We ran rev-vdW-DF2 on LaNbO4 in I41/a and found that its calculated minimum direct band gap is 4.147 eV. Measurements on LaNbO4 (monoclinic fergusonite, C2/c) find a band gap of 4.35 eV (powder, UV-vis diffuse reflectance). When NaNbO3 in R3c is calculated with PBE, the calculated minimum direct band gap is 2.673 eV. Measurements on NaNbO3 (Pbcm) find a smallest direct gap of 4.45 eV (295 K, spectroscopic ellipsometry).